Simulation summary

We ran r2SCAN meta-GGA on the (01-15) surface of Ca2 Ga2 Ir5 (R-3m) and found that its surface energy is 1.72 J/m2.
When antifluorite beryllium carbide is calculated with r2SCAN+rVV10, the shear modulus is 244 GPa and the Young's modulus is 526 GPa. In the lab, Be2C (Fm-3m) shows a Young's modulus of 350 GPa (cubic, 293 K).
We ran r2SCAN+rVV10 on As1 F12 Li2 Sb1 (R-3) and found that its energy of formation is -2.70 eV/atom.
We ran r2SCAN+rVV10 on CsHfZrTi4GaSi9Te2 (Pmm2) and found that its energy of formation is -0.69 eV/atom.
We ran r2SCANh on In8 O21 Rb5 Sc5 (P1) and found that its calculated band gap is 2.90 eV.
When Hf2ZrO6 (P21/c) is calculated with r2SCAN meta-GGA, the density is 8.64 g/cm³, the energy above competing phases is 0 meV/atom and the cohesive energy is 7.72 eV/atom.
When the (0001) surface of C1 Ge2 Ta2 (P-3m1) is calculated with r2SCAN meta-GGA, the work function is 5.50 eV.
When O28 Re1 S4 Sb5 (P-1) is calculated with HSE06, on the structure from r2SCAN+rVV10, the electronic permittivity in HSE06 is 3.55.
When the (001) surface of Cd7(BF4)2S6 (P-4) is calculated with r2SCAN+rVV10 (remark: the crystal distorts in a learned potential), the semilocal ionisation energy is 9.99 eV and the semilocal electron affinity is 8.19 eV.
We ran r2SCAN meta-GGA on the (1 0 0) surface of ferric molybdate (Pbcn) and found that its surface energy is 0.29 J/m2.
When BeSc2GeS6 (P21/c) is calculated with r2SCAN meta-GGA, the bulk modulus is 39 GPa.
When Pd1 Se1 Si1 (Pca2_1) is calculated with G0W0 from r2SCAN (with r2SCAN's spin-orbit coupling added), the calculated least direct gap by G0W0 with spin-orbit coupling is 1.10 eV and the calculated excess of the least direct gap over the band gap by G0W0 with spin-orbit coupling is 0.47 eV.
We ran r2SCAN meta-GGA on Hf6 Os1 Te2 (P-62m) and found that its energy of formation is -0.50 eV/atom.
When strontium magnesium molybdate (I4/m) is calculated with r2SCAN meta-GGA, the volume is 12.3 Å³/atom. Measurements on Sr2MgMoO6 (P-1) find a volume of 12.27 Å³/atom (diffraction).
We ran r2SCAN+rVV10 on Ag2 Cd1 Se2 Si1 Te2 (C2) and found that its energy of formation is -0.29 eV/atom.
When Bi3Ga2IrO9 (P-3) is calculated with HSE06+D3, the calculated least direct gap is 1.87 eV, the calculated band gap with spin-orbit coupling is 1.68 eV, the density is 8.61 g/cm³ and the energy above competing phases is 120 meV/atom.
When Bi1 Ca4 O1 P1 (P4/nmm) (non-spin-polarized) is calculated with r2SCAN+rVV10, the volume is 23.9 Å³/atom.
We ran r2SCAN meta-GGA on O10 Sc1 Ta1 Ti2 Zn2 (P2_1/c) and found that its net moment is 0.00 μB/atom.
We ran r2SCAN meta-GGA on the (01-12) surface of MgSn(BO3)2 (R-3) and found that its surface energy is 1.11 J/m2.
We ran r2SCAN meta-GGA on the (0 0 1) surface of B4 C36 Sc15 Zr21 (P4mm) (slab: large) and found that its adsorption energy of F by r2SCAN is -0.74 eV.
When 1T-rhodium ditelluride (P-3m1) is calculated with r2SCAN+rVV10, the shear modulus is 22 GPa and the Young's modulus is 59 GPa.
When the (01-1) surface of Os2SbP7 (P1) is calculated with r2SCAN+rVV10 (remark: may be polar), the surface energy is 1.11 J/m2.
When a neutral vacant O site (Va_{O}) in Na3Fe3Te2O12 garnet is calculated with r2SCAN+rVV10, the change of the net moment by a vacancy is 0.00 μB.
When the (1 1 0) surface of chalcopyrite copper gallium telluride is calculated with HSE06, as a correction to r2SCAN+rVV10, the ionisation energy by HSE06 is 5.14 eV and the electron affinity by HSE06 at the most stable face is 3.74 eV.